We ran HSE on α-tantalum (+2% strain applied along the [001] axis) and found that its calculated band gap is 0.00 eV. When unstrained Ta (Im-3m) is measured, the band gap is 0 eV (a metal, no gap).
We ran DFT-LDA on HfZr5N6 (P-6m2) and found that its calculated band gap is 0.00 eV.